First-principles data

Formula & Space group & System & Theory & Remark & Ionization energy [eV] & measured \\
\hline
HfO$_2$ (010) surface & P2$_1$2$_1$2, orthorhombic & 7.7 Å thick film & optB88-vdW & - & 3.86 & - \\
InBNP (11$\bar{2}$0) surface & R3m, rhombohedral & 6.8 Å thick film & GGA-PBE & - & 4.92 & - \\
GeSi$_2$C$_2$Sn (010) surface & Cm, monoclinic & 7.0 Å thick film & GGA-PBEsol & - & 4.71 & - \\
Cd$_2$MgSeTe$_2$ (11$\bar{2}$0) surface & P3m1, trigonal & 9.1 Å thick film & GGA-PBEsol & - & 5.64 & - \\
PbZnPF (100) surface & P4/nmm, tetragonal & 7.9 Å thick film & HSE06@PBE & - & 5.09 & - \\
HfZrO$_4$ (010) surface & Pmmn, orthorhombic & 3.6 Å thick film & GGA-PBE & - & 6.24 & - \\
GaAlNP (11$\bar{2}$0) surface & P3m1, trigonal & 7.0 Å thick film & LDA & - & 5.53 & - \\
Sc$_2$S$_2$Se (100) surface & I$\bar{4}$m2, tetragonal & 11.3 Å thick film & GGA-PBEsol & - & 5.70 & - \\
rhombohedral perovskite BiAlO$_3$ (11$\bar{2}$0) surface & - & 10.7 Å thick film & HSE06@PBE & - & 6.76 & - \\
orthorhombic GeS & Pnma, orthorhombic & nanosheet, thickness of 4 layers & rev-vdW-DF2 & - & 5.08 & GeS (orthorhombic (GeS-type, Pnma)): ionisation energy = 5.7 eV (photoemission) \\
Ge$_5$STe$_4$ (010) surface & Cm, monoclinic & 8.1 Å thick film & HSE06@PBE & - & 4.77 & - \\
HfPtSSe3 & Cm & sheet, 2 layers & HSEsol & doubtful & 5.91 & - \\